DFT results

Compound & Symmetry & Case & Theory & Remark & Result & observed \\
\hline
V3Mn4Al & Pmmm & no spin & r²SCAN & - & G 118 GPa; Young's modulus of elasticity 304 GPa & - \\
Tc2FeGa3 & P4/mmm & (110)-oriented surface & r²SCAN & - & specific surface energy 1.02 J m⁻² & - \\
NdFeO3 & Pnma & (121) surface & r2SCAN+U & - & specific surface energy 1.28 J m⁻² & - \\
BaRuO4 & P2_1/c & - & PBEsol+DMFT at 600 K, paramagnetic & - & DMFT instantaneous local magnetic moment 1.969 μ_B; long-time local moment from DMFT 1.30 μ_B; band gap of the paramagnetic state from DMFT 0.5 eV & - \\
ErNbN2 & P6_3/mmc & - & r2SCAN+rVV10 & - & mass density 10.12 g/cm^3; formation energy with respect to competing phases -46 meV per atom & - \\
Li2Al2SiO6 & C222 & - & r²SCAN & - & G 51 GPa; Young's modulus of elasticity 134 GPa & - \\
Sr3BiO6 & R-3 & - & r²SCAN & - & compression modulus 84 GPa & - \\
BaCaNi3Ge2 & Pmma & - & r²SCAN & - & calculated energy gap 0.00 eV & - \\
Ca2AuSi2 & C2/m & - & r²SCAN & - & average volume per atom 22.3 Å³/atom & - \\
V4SiSb2 & I4/mcm & - & r²SCAN & - & mass density 6.66 g/cm^3; formation energy with respect to competing phases 8 meV per atom; cohesive energy 4.46 eV atom⁻¹; density of states at the Fermi energy 0.63 per eV per atom & - \\
sulvanite Cu3VS4 & P-43m & - & HSE & - & calculated direct gap Eg^dir 2.37 eV & - \\
PbI2Cl2 & C2/c & (31-2)-oriented surface & r2SCAN+rVV10 & perhaps lowered by a distortion & specific surface energy 0.14 J m⁻² & - \\
Ca5Y3S8 & R-3m & (01-12)-oriented surface & r2SCAN+rVV10 & - & specific surface energy 0.73 J m⁻² & - \\
Zr5NiSb3 & P63/mcm & (0001) surface, no spin & r²SCAN & - & workfunction 3.31 eV & - \\
LaGe & Cmcm & (041)-oriented surface & r²SCAN & - & workfunction 2.07 eV & - \\
Ba3Mn2O8 & R-3m & - & HSE & - & average volume per atom 15.6 Å³/atom & volume 15.53 Å³/atom (295 K, diffraction) \\
MgB4 & Pnma & - & r2SCAN+rVV10 & - & compression modulus 166 GPa & - \\
Rh2MnPb & Fm-3m & (331)-oriented surface & r²SCAN & - & specific surface energy 1.37 J m⁻² & - \\
YGaTe3 & Cmc2_1 & - & r2SCAN+rVV10 & - & magnetic moment 0.00 μ_B/atom & - \\
NaBaPS4 & P2_1/m & - & HSE & - & calculated direct gap Eg^dir 3.43 eV & - \\
Mg16Al13 & I-43m & - & r²SCAN & - & E_form 0.00 eV atom⁻¹ & - \\
SrV4O9 & P4/n & - & r²SCAN & - & compression modulus 55 GPa & - \\
InSbS4 & P2/m & - & HSE & - & calculated energy gap 1.19 eV & - \\
Y3Ag & Pnma & - & r²SCAN & - & calculated energy gap 0.00 eV & - \\
TiFeAs & P-62m & - & PBEsol+DMFT at 600 K with a fixed double counting & - & magnetic-ion contribution to the states at the poorer edge of the DMFT gap (0 if there is no gap or a wide band sets it) 0.00 %; site-averaged persistent magnetic moment μ_Fe in DMFT 1.16 μ_B & - \\
RbV4O8 & C2/m & - & r2SCAN+U & - & magnetic moment 0.38 μ_B/atom & - \\
RbAg2Br3 & Cmcm & - & GW (G0W0 from HSE06) & - & calculated energy gap 4.31 eV & - \\
MgHf2N3 & Pnma & - & r²SCAN & - & compression modulus 243 GPa & - \\
rocksalt ScAs & Fm-3m & - & r²SCAN & - & calculated energy gap 0.00 eV & band gap 0 eV (metallic, no gap) \\
C6ON4 & P2_1/c & - & r2SCAN+D4 & - & average volume per atom 14.5 Å³/atom & volume 14.86 Å³/atom (100 K, diffraction) \\
K3AsO4 & I-42m & - & r²SCAN & - & mass density 2.86 g/cm^3; formation energy with respect to competing phases 54 meV per atom; cohesive energy 3.92 eV atom⁻¹ & K3AsO4 (phase not stated): density 2.8 g/cm³ (298 K) \\
V3Cr2B6 & Cmmm & - & r²SCAN & - & magnetic moment 0.00 μ_B/atom & - \\